| formula | symmetry | theory | volume per atom [Å³ per atom] | experimental value |
|---|---|---|---|---|
| NaCl-type LaSe | - | GGA-PBEsol | 27.3 | volume 27.82 Å³/atom (diffraction) |
| Nb2CAs MAX phase | P63/mmc | rev-vdW-DF2 | 14.3 | - |